formula, symmetry, case, method, remark, result, measured
InO6RuSr2, "Fm-3m, cubic", -, r²SCAN, not the ground state, lowest Γ-point phonon frequency excluding acoustic modes (imaginary reported as negative) -168.8 cm⁻¹, -
MgTe4V2, "C2/m, monoclinic", -, r²SCAN+rVV10, doubtful: it includes the strain energy of another functional's geometry, heat of formation -0.7 eV atom⁻¹, -
D019 InTi3, -, -, r²SCAN+SOC, -, DOS within ~0.2 eV of EF 0.834 states/eV per atom, -
HfCuRhIn, F-43m, -, SevenNet-0 (machine-learned potential), -, heat of formation -0.5 eV atom⁻¹, -
MgOSc2, "R-3m, rhombohedral", -, PBEsol, -, DOS within ~0.2 eV of EF 0.602 states/eV per atom; mean Fermi speed 2.594 10⁵ m/s; Voigt–Reuss–Hill shear modulus 42.28 GPa; VRH-averaged elastic modulus E 107.9 GPa; elastic stiffness c11 179.8 GPa; elastic stiffness c12 33.48 GPa, -
B8 MgO, -, -, PBEsol, -, mean atomic volume 10 Å^3/atom, "MgO (Fm-3m): volume 9.35 Å³/atom (300 K, diffraction)"
Mg4InGaSb2N8, Pm, -, LDA, doubtful: it includes the strain energy of another functional's geometry, mixing enthalpy with respect to Pmn21 Mg2InSbN4 and Pmn21 Mg2GaSbN4 7.801 meV/atom, -
AlO4Sb, "Cmcm, orthorhombic", -, r²SCAN, -, volumetric mass density 5.101 g/cm^3; avg. NN distance rNN 1.865 Å; a-axis length 5.411 Å; lattice constant b 8.629 Å; lattice parameter c 5.933 Å; Sb-site bond length averaged over the 4 nearest neighbours 1.887 Å, -
NbTa, "Fd-3m, cubic", -, r²SCAN, -, heat of formation 0.0 eV atom⁻¹, -
MnPbPd2, "Fm-3m, cubic", "+2.4% biaxial strain in the (001) plane, other dimensions held", r²SCAN, -, lowest Γ-point phonon frequency excluding acoustic modes (imaginary reported as negative) 73.87 cm⁻¹, -
Pb4SnSe2Te3, R3m, -4.5% biaxial strain in the (0001) plane, HSEsol+SOC, -, theoretical electronic band gap 0.0 eV, -
BaBi2O6, "P-31m, trigonal", -, PBEsol, -, mean atomic volume 17 Å^3/atom, -
CoSiY, "P4/nmm, tetragonal", -, PET-OMat-S (machine-learned potential), -, K0 90 GPa, -
AuPrSn, "P6_3mc, hexagonal", -, PBEsol, -, mean atomic volume 24 Å^3/atom, -
Ca3MgO4, "Cmmm, orthorhombic", +0.8% uniaxial strain along [001], MACE-MPA-0+D3(BJ) (machine-learned potential), -, "strain energy 0.478 meV/atom; σ (uniaxial, tension positive) 1.498 GPa", -
Ba3O9SnZr2, "P-3m1, trigonal", -, rigid-ion Morse (force field), -, Voigt–Reuss–Hill shear modulus 98.55 GPa; VRH-averaged elastic modulus E 247.8 GPa; elastic stiffness c11 296.4 GPa; elastic stiffness c12 101.5 GPa; elastic stiffness c13 111.7 GPa; elastic stiffness c33 286.7 GPa, -
GeLa2Rh3, "R-3m, rhombohedral", -, rSCAN, doubtful: it includes the strain energy of another functional's geometry, heat of formation -0.9 eV atom⁻¹, -
Ag4PdPt4, "I4/mmm, tetragonal", -, EAM (force field), -, Voigt–Reuss–Hill shear modulus 56.21 GPa; VRH-averaged elastic modulus E 154.4 GPa; elastic stiffness c11 289.5 GPa; elastic stiffness c12 138.9 GPa; elastic stiffness c13 180.8 GPa; elastic stiffness c33 256.5 GPa, -
HIOSr, "P6_3mc, hexagonal", -2% biaxial strain in the (0001) plane, r²SCAN, without LO-TO splitting, top zone-centre optical mode 3714 cm⁻¹, -
CdPb3Te4, "Pmm2, orthorhombic", -, SCAN, doubtful: the gap is so narrow that the bands may be inverted, conduction-band effective mass 0.22 m_0, -
CrB-type BV, -, -1.2% biaxial strain in the (100) plane, PBEsol+DMFT, -, largest long-lived d-shell local moment in the paramagnetic state 0.000 μ_B; largest instantaneous d-shell magnetic moment 1.761 μ_B; ratio of the quasiparticle effective mass to the band mass 1.176, -
HgInSSb, "Cm, monoclinic", -, r²SCAN, -, mean atomic volume 31 Å^3/atom, -
CoNi2Pt, "P4/mmm, tetragonal", -, r²SCAN, -, lowest Γ-point phonon frequency excluding acoustic modes (imaginary reported as negative) 151.6 cm⁻¹, -
SnPb2O6, C2/m, -, r²SCAN, -, heat of formation -1.2 eV atom⁻¹, -
CdPdRhSc, "F-43m, cubic", -, HSE06, -, heat of formation -0.9 eV atom⁻¹, -
At2Zn, "P-3m1, trigonal", -, rVV10, -, conduction-band effective mass 0.08 m_0, -
Ba3GeN, "Pm-3m, cubic", -, vdW-DF2, -, lowest Γ-point phonon frequency excluding acoustic modes (imaginary reported as negative) 17.71 cm⁻¹, -
AlIn3Mg2O8, "R-3m, rhombohedral", -, r²SCAN, -, mean atomic volume 12 Å^3/atom, -
HNa2P, "I4mm, tetragonal", -, r²SCAN, -, volumetric mass density 1.616 g/cm^3; avg. NN distance rNN 1.970 Å; a-axis length 4.992 Å; lattice parameter c 6.429 Å; P-site bond distance averaged over the first neighbor shell 1.434 Å, -
Pd9TaV2, "P-3m1, trigonal", -, LAK, doubtful: it includes the strain energy of another functional's geometry, mixing enthalpy with respect to Pm-3m VPd3 and Pm-3m TaPd3 -73.70 meV/atom, -
AlGa2InSb4, "Cm, monoclinic", -, LDA, doubtful: it includes the strain energy of another functional's geometry, heat of formation -0.1 eV atom⁻¹, -
wurtzite CdTe, -, +3% biaxial strain in the (11-20) plane, PBEsol+D3(BJ), -, lowest Γ-point phonon frequency excluding acoustic modes (imaginary reported as negative) 26.22 cm⁻¹, -